Simulation summary

PET-OMat-S (machine-learned potential) predicts that WNb2VO8 (Pm) (+1.5% [100] uniaxial strain) (remark: doubtful: it relaxed to a cell whose proportions differ from the given one's by over 8%) has a volume per atom of 12 Å3/atom.

DFT-PBE predicts that PbNbAsO6 (P312) has a volume per atom of 14 Å3/atom.

Measurements on unstrained Ca3BN3 (P4/mmm) find a volume of 14.78 Å³/atom (diffraction). DFT-PBEsol gives Ca3BN3 (P4/mmm) (+2.25% [100] uniaxial strain) a volume per atom of 15 Å3/atom.

DFT-r2SCAN predicts that CoTiF6 (P4/mmm) (P4/mmm order with 67% unlike pairs) has a volume per atom of 15 Å3/atom.

DFT-PBE predicts that Cu2InAlO4 (P2/m) ((001) biaxial strain, ε = -1.6%) has a volume per atom of 12 Å3/atom.

DFT-PBEsol predicts that LiInCl4 (R-3m) (under 2 GPa) has a volume per atom of 21 Å3/atom.

DFT-r2SCAN predicts that Li2BiSbS4 (Pmma) (under 1 GPa) has a volume per atom of 20 Å3/atom.

DFT-PBE gives half-Heusler NbFeSb a volume per atom of 18 Å3/atom.

DFT-PBEsol gives double perovskite Ba2ZnMoO6 a volume per atom of 13 Å3/atom.

PBE+D3(BJ) predicts that CuAu-ordered Ga2AsSb ((001) biaxial strain, ε = +1%) has a volume per atom of 26 Å3/atom.

MACE-MPA-0 (machine-learned potential) gives Ba2AgSb (Fm-3m) (+0.5% biaxial strain in the (110) plane) a volume per atom of 38 Å3/atom.

MACE-MPA-0 (machine-learned potential) gives Ga2AlAs3 (Imm2) a volume per atom of 24 Å3/atom.